Zn4SbPN6 in #8
functional: HSE06
density: 5.893 g/cm³
mean distance to the nearest neighbour: 1.839 Å
lattice constant a: 5.620 Å
lattice constant b: 9.669 Å
lattice constant c: 5.168 Å
β of the conventional cell: 90.38 °

Zn4SSe3 in #115
functional: PET-OMAD-S (machine-learned potential)
bulk modulus: 65 GPa

4H-SnS2 in #186, ε_[11-20] = -3.6%, uniaxial
functional: r²SCAN+D3(BJ)
energy relative to the unstrained cell: 13.01 meV/atom
uniaxial stress, positive in tension: -5.154 GPa

RbScGeCl6 in #149
functional: evGW0@r²SCAN
calculated band gap: 6.32 eV

AlBNAs in #25, in the AlBNP lattice
functional: HSE06
remark: without LO-TO splitting
top optical phonon: 851 cm⁻¹

ScHfN2 in #194
functional: GAM
density of states within about 0.2 eV of the Fermi level: 0.328 states/eV per atom
energy relative to the P4/mmm structure: 54.53 meV/atom

In2AlGaSe4 in C2
functional: vdW-DF2
lowest optical phonon at the zone centre (negative if imaginary): 16.06 cm⁻¹

SrZnO2 in #62, at 8 gigapascals
functional: r2SCAN
remark: without LO-TO splitting
top optical phonon: 672 cm⁻¹

Mn2CuGe in #123
functional: HSE06
remark: doubtful: it relaxed to a cell whose proportions differ from the given one's by over 8%
lowest optical phonon at the zone centre (negative if imaginary): 78.01 cm⁻¹

PdIn6 in #123
functional: r2SCAN
density of states within about 0.2 eV of the Fermi level: 0.424 states/eV per atom

InAlMo2O8 in #164, under biaxial strain of +0.5% in the (0001) plane
functional: r2SCAN
lattice constant a: 5.601 Å
lattice constant c: 7.173 Å
density: 3.933 g/cm³
mean distance to the nearest neighbour: 1.865 Å
shortest distance from O to its first shell of neighbours: 1.721 Å
longest distance from O to its first shell of neighbours: 1.893 Å

SnSi6C7 in #160
functional: r2SCAN
energy of formation: -0.11 eV per atom

Pt3Se8 in R-3
functional: SevenNet-0 (machine-learned potential)
remark: without LO-TO splitting
top optical phonon: 176 cm⁻¹

PbS in P21/m, at 3 GPa
functional: TPSS
calculated band gap: 0.59 eV
observed: PbS (Fm-3m) at ambient pressure: band gap = 0.41 eV (powder, diffuse reflectance)

La2PtO2 in #139
functional: WC
volume: 19.3 Å³ per atom

Ge3Si5 in #160, ε_[0001] = +0.8%, uniaxial
functional: PBEsol
volume: 21.1 Å³ per atom